First-principles data

Crystal	Symmetry	Theory	Result	measured
triclinic AgCuNiF<sub>6</sub>	P-1	r²SCAN+U	theoretical least direct gap 0.93 eV	-
rhombohedral Rb<sub>4</sub>MgBr<sub>6</sub>	R-3c	r²SCAN+rVV10	theoretical least direct gap 4.68 eV	-
triclinic C<sub>16</sub>H<sub>23</sub>N<sub>3</sub>O<sub>6</sub>	P1	HSE	theoretical least direct gap 3.61 eV; theoretical band gap with spin-orbit coupling 3.61 eV	-
Ra2MgTeO6	Fm-3m	HSE	theoretical least direct gap 3.57 eV; theoretical band gap with spin-orbit coupling 3.56 eV; theoretical least direct gap with spin-orbit coupling 3.56 eV	-
monoclinic BiCuTeO<sub>6</sub>	Pc	HSE	theoretical least direct gap 0.62 eV	-
Tl2V8O21	C2/m	HSE	theoretical least direct gap 2.56 eV; theoretical band gap with spin-orbit coupling 2.20 eV; theoretical least direct gap with spin-orbit coupling 2.56 eV	-
Rb2Li2PuSe4	C2/m	HSE	theoretical least direct gap 1.65 eV	-
CsRb5ZnFeO5	Cm	HSE	theoretical least direct gap 2.49 eV	-
tetragonal CoGaCrO<sub>4</sub>	P4<sub>1</sub>22	HSE	theoretical least direct gap 3.96 eV	-
orthorhombic AgCuS (copper silver sulfide)	Cmcm	HSE	theoretical least direct gap 1.03 eV; theoretical band gap with spin-orbit coupling 1.03 eV	AgCuS (room-temperature orthorhombic (beta), Cmc21): band gap 0.9 eV (optical diffuse reflectance)
monoclinic SrGaPuO<sub>5</sub>	C2/c	HSE	theoretical least direct gap 2.71 eV	-
C13H15NO2	P-1	r²SCAN+rVV10	theoretical least direct gap 3.22 eV	-
MnAlO3	P-1	HSE	theoretical least direct gap 3.49 eV	-
monoclinic C<sub>2</sub>H<sub>6</sub>NiO<sub>6</sub> (nickel(II) formate dihydrate)	P2<sub>1</sub>/c	HSE	theoretical least direct gap 6.03 eV	-
orthorhombic Y<sub>2</sub>ScSbO<sub>7</sub>	Imma	r²SCAN	theoretical least direct gap 3.85 eV; theoretical band gap with spin-orbit coupling 3.68 eV	-
RbLiInBr3	P21/m	HSE	theoretical least direct gap 3.77 eV; theoretical band gap with spin-orbit coupling 3.71 eV	-
monoclinic Li<sub>2</sub>NpSn<sub>3</sub>Se<sub>6</sub>	C2/m	HSE	theoretical least direct gap 1.17 eV	-
orthorhombic KNa<sub>2</sub>AlP<sub>2</sub>	Ibam	HSE	theoretical least direct gap 1.93 eV; theoretical band gap with spin-orbit coupling 1.81 eV	-
monoclinic CoCrO<sub>4</sub>·H<sub>2</sub>O	C2/c	HSE	theoretical least direct gap 2.97 eV	-
rhombohedral Li<sub>2</sub>GeTeO<sub>6</sub>	R3	HSE	theoretical least direct gap 5.46 eV; theoretical band gap with spin-orbit coupling 5.26 eV; theoretical least direct gap with spin-orbit coupling 5.47 eV	band gap 4.65 eV (powder, diffuse reflectance)
Li3VO4·8H2O	Pc	HSE	theoretical least direct gap 5.71 eV; theoretical band gap with spin-orbit coupling 5.71 eV	-
monoclinic As<sub>2</sub>Se<sub>2</sub>S	C2/m	HSE	theoretical least direct gap 1.20 eV; theoretical band gap with spin-orbit coupling 1.17 eV	As2Se2S (amorphous): optical gap 1.62 eV (298 K, photon energy where absorption coefficient is about 8 cm-1, optical transmission)
trigonal BaYAgF<sub>6</sub>	P-31c	HSE	theoretical least direct gap 5.16 eV; theoretical band gap with spin-orbit coupling 5.08 eV	-
rhombohedral Ca<sub>3</sub>SbP	R3c	HSE	theoretical least direct gap 2.00 eV; theoretical band gap with spin-orbit coupling 1.94 eV; theoretical least direct gap with spin-orbit coupling 1.94 eV	-